DFT results

AlGaN₂, 2D slab by DFT-HSE06 => ionisation energy 6.0 eV
CuPt-ordered GaAlAs₂, (112̄0) surface plane, 10.1 Å thick by DFT-PBEsol => ionisation energy 5.2 eV
InGaAlAs₃ (space group P3m1), (112̄0) surface plane, 6.2 Å thick by PBEsol+D3 => ionisation energy 5.2 eV
anti-CdCl2-type Cs2O (space group R-3m), (11-20) surface, 6.2 Å film by DFT-r2SCAN => ionisation energy 2.3 eV
Ga₂AlP₃ (space group I4̄m2), (100) surface plane, 5.8 Å thick by PBE+D3 => ionisation energy 5.5 eV
Cu₂InAlO₄ (space group P3̄m1), (101̄0) surface plane, 13.3 Å thick by r2SCAN+rVV10 => ionisation energy 4.9 eV
ZrO2 (space group P42/nmc), (100) surface, 5.4 Å film by HSE06@PBE => ionisation energy 5.9 eV
rock-salt rubidium fluoride (space group Fm3̄m), (001) surface plane, 8.4 Å thick by DFT-PBEsol => ionisation energy 5.8 eV
perovskite calcium metastannate, (001) surface plane, 8.4 Å thick by DFT (LDA) => ionisation energy 6.1 eV; vs experiment: CaSnO3 (Pnma): ionisation energy = 8.207 eV (film, 17 nm, in situ UPS)
tetragonal hafnium(IV) oxide, (100) surface plane, 7.0 Å thick by PBE0@PBE => ionisation energy 7.2 eV
α-tin(II) oxide (space group P4/nmm), 2D slab, 2 ML by DFT-PBEsol => ionisation energy 4.6 eV; vs experiment: SnO (P4/nmm): ionisation energy = 4.65 eV (film, p-type, measured in air, photoelectron spectroscopy in air)
Ge₃SSeTe (space group P3m1), (112̄0) surface plane, 7.9 Å thick by DFT-HSE06 => ionisation energy 5.0 eV
Cs₂AgGaF₆ (space group Fm3̄m), (110) surface plane, 6.4 Å thick by DFT-PBE => ionisation energy 6.3 eV
Mg₃ZnO₄ (space group P4/mmm), (110) surface plane, 10.6 Å thick by r2SCAN+D4 => ionisation energy 4.9 eV
PbTiCl3I3 (space group P3), sheet, 1 layer by DFT (LDA) => ionisation energy 6.4 eV
BiScSTe₂, 2D slab by LAK (remark: doubtful) => ionisation energy 6.2 eV
Zn₃STe₂ (space group P3m1), (112̄0) surface plane, 6.2 Å thick by HSE06@PBE => ionisation energy 6.0 eV
SrMg₂CO (space group P3m1), (112̄0) surface plane, 3.7 Å thick by vdW-DF-cx => ionisation energy 2.2 eV
BiSbSe₃ (space group Cm), 2D slab, 2 ML by r2SCAN+rVV10 (remark: doubtful) => ionisation energy 5.7 eV
wurtzite cadmium(II) selenide (space group P6₃mc), (101̄0) surface plane, 15.2 Å thick by WC => ionisation energy 5.7 eV; vs experiment: CdSe (P63mc): ionisation energy = 6.62 eV (photoemission)
Sn₂SeTe (space group R3̄m), (112̄0) surface plane, 4.3 Å thick by revPBE => ionisation energy 4.6 eV
rock-salt zinc monoxide (space group Fm3̄m), (001) surface plane, 8.5 Å thick by DFT-PBEsol => ionisation energy 5.2 eV; vs experiment: ZnO (P63mc): ionisation energy = 7.82 eV (photothreshold)
Pb3Sn2S4Se (space group R3m), (11-20) surface, 6.4 Å film by WC => ionisation energy 4.4 eV
cadmium metagermanate (CdGeO₃) (space group R3̄c), (112̄0) surface plane, 5.3 Å thick by DFT-PBEsol => ionisation energy 6.3 eV